Calculated properties

1. LiAgC$_2$ (space group P-6m2): r²SCAN pressure derivative of the band gap -148 meV/GPa, calculated band gap volume deformation potential 4.07 eV, bulk modulus 27.5 GPa
2. BiAlO$_3$ (space group R3m): r²SCAN pressure derivative of the band gap -9.1 meV/GPa, calculated band gap volume deformation potential 1.18 eV, calculated change in the smallest direct energy gap per unit volumetric strain 3.25 eV, bulk modulus 130 GPa
3. IrP$_3$O$_9$ (space group P-1): r²SCAN pressure derivative of the band gap 20.9 meV/GPa, calculated band gap volume deformation potential -0.47 eV, calculated change in the smallest direct energy gap per unit volumetric strain -0.16 eV, bulk modulus 22.7 GPa
4. ZnFe$_4$F$_{12}$ (space group C2/m): r2SCAN+U pressure derivative of the band gap -31.7 meV/GPa, calculated band gap volume deformation potential 2.07 eV, calculated change in the smallest direct energy gap per unit volumetric strain 2.02 eV, volume scaling exponent of the magnetic moment 0.06, bulk modulus 65.3 GPa
5. RbFeS$_2$ (space group Immm): r2SCAN+rVV10 pressure derivative of the band gap -21.1 meV/GPa, calculated band gap volume deformation potential 0.41 eV, calculated change in the smallest direct energy gap per unit volumetric strain 0.51 eV, volume scaling exponent of the magnetic moment 0.22, bulk modulus 19.3 GPa
6. Mg$_2$InAlF$_8$ (space group C2/m): r²SCAN pressure derivative of the band gap -50.1 meV/GPa, calculated band gap volume deformation potential 1.53 eV, calculated change in the smallest direct energy gap per unit volumetric strain 1.61 eV, bulk modulus 30.5 GPa
7. RbSbS$_2$ (space group P-1): r2SCAN+rVV10 pressure derivative of the band gap -51.9 meV/GPa, calculated band gap volume deformation potential 1.09 eV, calculated change in the smallest direct energy gap per unit volumetric strain 0.16 eV, bulk modulus 21.0 GPa
8. Ba$_3$CuTi$_2$O$_8$ (space group C2/m): r²SCAN pressure derivative of the band gap -16.7 meV/GPa, calculated band gap volume deformation potential 1.36 eV, calculated change in the smallest direct energy gap per unit volumetric strain 1.42 eV, volume scaling exponent of the magnetic moment -0.05, bulk modulus 81.3 GPa
9. C$_{14}$H$_{26}$N$_2$O$_8$ (space group C2): r2SCAN+rVV10 pressure derivative of the band gap -17.7 meV/GPa, calculated band gap volume deformation potential 0.35 eV, calculated change in the smallest direct energy gap per unit volumetric strain 0.55 eV, bulk modulus 19.6 GPa
10. SrCoRuO$_6$ (space group P312): r2SCAN+U pressure derivative of the band gap -5.5 meV/GPa, calculated band gap volume deformation potential 0.53 eV, calculated change in the smallest direct energy gap per unit volumetric strain 0.27 eV, volume scaling exponent of the magnetic moment 0.21, bulk modulus 96.5 GPa
11. Cs5GeP3 (space group Pnma): r2SCAN+rVV10 pressure derivative of the band gap 12.4 meV/GPa, calculated band gap volume deformation potential -0.23 eV, calculated change in the smallest direct energy gap per unit volumetric strain -0.28 eV, bulk modulus 18.4 GPa
12. NaNiF3 (space group Pnma): r2SCAN+U pressure derivative of the band gap 5.1 meV/GPa, calculated band gap volume deformation potential -0.42 eV, calculated change in the smallest direct energy gap per unit volumetric strain -0.47 eV, volume scaling exponent of the magnetic moment 0.02, bulk modulus 82.1 GPa
13. Sr$_2$Sn(OH)$_8$ (space group P2$_1$/c): r2SCAN+rVV10 pressure derivative of the band gap 75.4 meV/GPa, calculated band gap volume deformation potential -4.28 eV, calculated change in the smallest direct energy gap per unit volumetric strain -4.00 eV, bulk modulus 56.8 GPa
14. SrRuSbO$_6$ (space group P312): r²SCAN pressure derivative of the band gap -1.6 meV/GPa, calculated band gap volume deformation potential 0.15 eV, calculated change in the smallest direct energy gap per unit volumetric strain -0.07 eV, volume scaling exponent of the magnetic moment 0.05, bulk modulus 92.9 GPa
15. AgBO$_2$ (silver metaborate) (space group Cc): r²SCAN pressure derivative of the band gap 233 meV/GPa, calculated band gap volume deformation potential -2.45 eV, calculated change in the smallest direct energy gap per unit volumetric strain -1.77 eV, bulk modulus 10.5 GPa
16. ordered Sr$_{0.5}$Ca$_{0.5}$Te (space group P6$_3$/mmc): r2SCAN+rVV10 pressure derivative of the band gap -58.3 meV/GPa, calculated band gap volume deformation potential 2.23 eV, calculated change in the smallest direct energy gap per unit volumetric strain 1.01 eV, bulk modulus 38.1 GPa
17. BiNiPtO$_6$ (space group P4$_2$nm): r2SCAN+U pressure derivative of the band gap -1.1 meV/GPa, calculated band gap volume deformation potential 0.20 eV, calculated change in the smallest direct energy gap per unit volumetric strain 0.19 eV, volume scaling exponent of the magnetic moment 0.13, bulk modulus 179 GPa
18. CsAgF$_3$ (space group I4/mcm): r²SCAN pressure derivative of the band gap -78.0 meV/GPa, calculated band gap volume deformation potential 3.28 eV, calculated change in the smallest direct energy gap per unit volumetric strain 2.86 eV, volume scaling exponent of the magnetic moment 0.18, bulk modulus 42.0 GPa
19. SrGeO$_3$ (strontium metagermanate) (space group P-1): r²SCAN pressure derivative of the band gap 33.1 meV/GPa, calculated band gap volume deformation potential -2.37 eV, calculated change in the smallest direct energy gap per unit volumetric strain -2.37 eV, bulk modulus 71.5 GPa; vs experiment: SrGeO3 (Pm-3m): bulk modulus 203 GPa (powder, synchrotron X-ray diffraction at 22-55 GPa)
20. BiSbTe$_3$ (space group R3m): r2SCAN+rVV10 pressure derivative of the band gap -136 meV/GPa, calculated band gap volume deformation potential 3.80 eV, calculated change in the smallest direct energy gap per unit volumetric strain 3.80 eV, bulk modulus 27.9 GPa
21. La$_2$ScTaO$_7$ (space group Imma): r²SCAN pressure derivative of the band gap 7.0 meV/GPa, calculated band gap volume deformation potential -1.19 eV, calculated change in the smallest direct energy gap per unit volumetric strain -0.57 eV, bulk modulus 171 GPa
22. Mg$_2$Cr$_2$O$_7$ (space group P-1): r2SCAN+U pressure derivative of the band gap -8.7 meV/GPa, calculated band gap volume deformation potential 0.78 eV, calculated change in the smallest direct energy gap per unit volumetric strain 0.83 eV, volume scaling exponent of the magnetic moment 0.02, bulk modulus 90.4 GPa
23. YPSe$_2$S$_2$ (space group P-1): r2SCAN+rVV10 pressure derivative of the band gap -134 meV/GPa, calculated band gap volume deformation potential 2.74 eV, calculated change in the smallest direct energy gap per unit volumetric strain 2.72 eV, bulk modulus 20.4 GPa
24. Ca$_3$AsP (space group P2$_1$/c): r2SCAN+rVV10 pressure derivative of the band gap 22.7 meV/GPa, calculated band gap volume deformation potential -1.00 eV, calculated change in the smallest direct energy gap per unit volumetric strain -1.00 eV, bulk modulus 43.8 GPa